Calculated properties

When PdAu₄Ag₃ (space group #139) (+1.2% isotropic strain within the (001) plane) is calculated with EAM (force field), the atomic volume is 16.6 Å^3/atom. We ran PET-OMat-S+D3(BJ) (machine-learned potential) on Zn₅In₂S₈ (space group #119) and found that its Hill shear modulus is 26.97 GPa, its VRH Young's modulus is 69.93 GPa, its single-crystal elastic constant C11 is 101.5 GPa, its single-crystal elastic constant C12 is 23.61 GPa, its single-crystal elastic constant C13 is 46.61 GPa and its single-crystal elastic constant C33 is 79.00 GPa. When Fr₂KInCl₆ (space group #225) is calculated with DFT-PBEsol, the calculated min. direct gap is 3.609 eV. When MgNi₂ (space group #62) is calculated with PET-OMat-S (machine-learned potential), the Hill shear modulus is 52.68 GPa, the VRH Young's modulus is 137.8 GPa, the isotropic Poisson ratio (VRH) is 0.308, the vL (polycrystal) is 5.531 km s⁻¹, the transverse sound velocity vt of the polycrystalline aggregate is 2.916 km s⁻¹ and the Debye temperature from elastic constants is 416.5 K. We ran DFT (r2SCAN) on an atomically thin sheet of CrAsS₄ (keeping the CrPS₄ lattice) and found that its valence band maximum below the vacuum level is 6.04 eV. When B20 PtAl (space group P213) is calculated with optB86b-vdW, the electronic density of states near the Fermi level (within about 0.2 eV) is 0.218 states/eV per atom. When ordered Hf₀.₇₅Ti₀.₂₅Se₁.₂₅Te₀.₇₅ (space group #156) (+0.8% strain applied along the [1-100] axis) is calculated with DFT (LDA) (remark: doubtful), the electronic density of states near the Fermi level (within about 0.4 eV) is 0.306 states/eV per atom. We ran hybrid DFT (HSE06) on Zr₄NiPdGe₂Si₂ (space group #8) and found that its enthalpy of formation is -0.99 eV/atom. We ran DFT (r2SCAN) on Ag₂HgGeSOTe₂ (space group #1) (-0.5% isotropic strain within the (001) plane) (remark: doubtful: it relaxed to a cell whose proportions differ from the given one's by over 8%) and found that its E_strained − E_unstrained is 0.180 meV atom⁻¹ and its half-trace of the in-plane stress tensor (compression negative) is -0.184 GPa. We ran DFT (r2SCAN) on TiW₂Mo₃Co₇ (space group #160) and found that its atomic volume is 12.8 Å^3/atom. We ran DFT-PBEsol on ordered BaMo₀.₅W₀.₅O₃ (space group #225) (remark: doubtful) and found that its atomic volume is 13.0 Å^3/atom. When Ba₃Sc₂Bi₄ (space group #12) (+1.5% isotropic strain within the (100) plane) is calculated with WC, the hole effective mass (harmonic mean over directions) is 0.467 m0. We ran PBEsol+SOC on Fe₃Ni₅ (space group #123) (pressure: 9 GPa) and found that its electronic density of states near the Fermi level (within about 0.2 eV) is 0.784 states/eV per atom, its maximum spin magnetic moment on a single atom is 2.531 μ_B and its maximum absolute local orbital moment is 0.051 μ_B. In the lab, AgInS2 (orthorhombic) shows a band gap of 1.98 eV (bulk value). When AgInS2 (space group P-4m2) is calculated with DFT (r2SCAN), the calculated energy band gap is 0.64 eV. When Cd2HgZnS4 (space group Pm) (+1.5% biaxial strain in the (001) plane) is calculated with SevenNet-l3i5+D3(BJ) (machine-learned potential), the E_strained − E_unstrained is 2.491 meV atom⁻¹ and the half-trace of the in-plane stress tensor (compression negative) is 1.114 GPa. We ran OFR2 on Ta3Ir2PdGaAlIn (space group Pm) (-0.75% uniaxial strain along [001]) and found that its electronic density of states near the Fermi level (within about 0.2 eV) is 0.458 states/eV per atom. We ran hybrid DFT (HSE06) on Sr₂Au₆In (space group #225) and found that its calculated energy band gap is 0.00 eV. We ran BLYP+SOC on CoCu₂ (space group #164) and found that its net magnetization is 0.48 μB per atom. When Ta₂Ag₉Ni (space group #139) (ordered, space group I4/mmm, 67% unlike pairs) is calculated with MACE-MPA-0 (machine-learned potential), the transverse sound velocity vt of the polycrystalline aggregate is 1.703 km s⁻¹ and the Debye temperature from elastic constants is 219.9 K. We ran DFT (r2SCAN) on Ta₂IrAl₅ (space group #12) (+3.6% strain applied along the [010] axis) and found that its atomic volume is 16.0 Å^3/atom. When HfCoPdIn (space group P42/mmc) is calculated with DFT-PBEsol (remark: doubtful), the net magnetization is 0.17 μB per atom. We ran PET-OMat-S (machine-learned potential) on FeCu₂Al₄ (space group #160) (ordered, space group R3m, 50% unlike pairs) and found that its atomic volume is 14.0 Å^3/atom. When CsK2TlCl4 (space group P2/m) (+1.5% biaxial strain in the (010) plane, other dimensions held) is calculated with hybrid DFT (HSE06), the calculated energy band gap is 4.94 eV. We ran r2SCAN+D3(BJ) on Al2NAs (space group Pmma) and found that its calculated energy band gap is 0.39 eV. In the lab, unstrained GdBi2O4Cl (P4/mmm) shows a volume of 16.75 Å³/atom (diffraction). When GdBi₂O₄Cl (space group #123) (-2% isotropic strain within the (001) plane) is calculated with hybrid DFT (HSE06), the atomic volume is 16.6 Å^3/atom. Measurements on C2H8FN4O4P (Cc) at ambient pressure find a volume of 9.40 Å³/atom (120 K, diffraction). When C₂H₈FN₄O₄P (space group #9) (pressure: 4.5 GPa) is calculated with r2SCAN+D3(BJ)-ATM, the atomic volume is 7.8 Å^3/atom. We ran vdW-DF-C09 on ordered AlI₀.₅Br₀.₅ (space group #12) (keeping the Ga₂IBr lattice) and found that its calculated min. direct gap is 0.669 eV. We ran hybrid DFT (HSE06) on Sr4Al5Cd (space group Amm2) and found that its atomic volume is 29.9 Å^3/atom. When Co3CuNi4 (space group Cm) (+3% biaxial strain in the (001) plane) is calculated with DFT-PBEsol, the electronic density of states near the Fermi level (within about 0.2 eV) is 1.194 states/eV per atom, the spin polarisation in the vicinity of the Fermi level is -72.25 %, the maximum spin magnetic moment on a single atom is 1.761 μ_B, the E_strained − E_unstrained is 24.51 meV atom⁻¹ and the half-trace of the in-plane stress tensor (compression negative) is 11.68 GPa. We ran rMS-RPBEl on C₂₂H₁₂S₂ (space group #4) and found that its average electron effective mass is 2.30 m0. When Cr₂Mo₅ (space group #12) is calculated with DFT (r2SCAN), the atomic volume is 14.5 Å^3/atom. When ScSb₅Te₉ (space group #156) is calculated with rVV10 (remark: without LO-TO splitting), the highest Γ-point phonon frequency is 212 cm-1.